Simulation summary

When rammelsbergite (nickel diarsenide) in Pnnm (+0.8% biaxial strain in the (001) plane) is calculated with DFT-PBEsol, the lattice constant a is 4.772 Å, the lattice parameter b is 5.806 Å, the cell length c is 3.505 Å, the density is 7.132 g/cm3, the average nearest-neighbor distance is 2.346 Å and the shortest Ni nearest-neighbour distance is 2.346 Å. In experiments on NiAs2 (Pnnm), a = 4.758, b = 5.795, c = 3.544 Å (on the paper's own axes). In experiments on unstrained NiAs2 (rammelsbergite, Pnnm), the density is 7.091 g/cm³ (calculated from cell, X-ray). We ran DFT (r2SCAN) on Ni2VSb in Fm-3m and found that its D(E) averaged from about 0.2 eV below to about 0.2 eV above EF is 0.848 states/eV per atom, its mean Fermi speed is 2.456 10⁵ m/s, its spin polarization near EF is 44.26 % and its largest local spin magnetic moment μ_spin is 2.017 Bohr magnetons.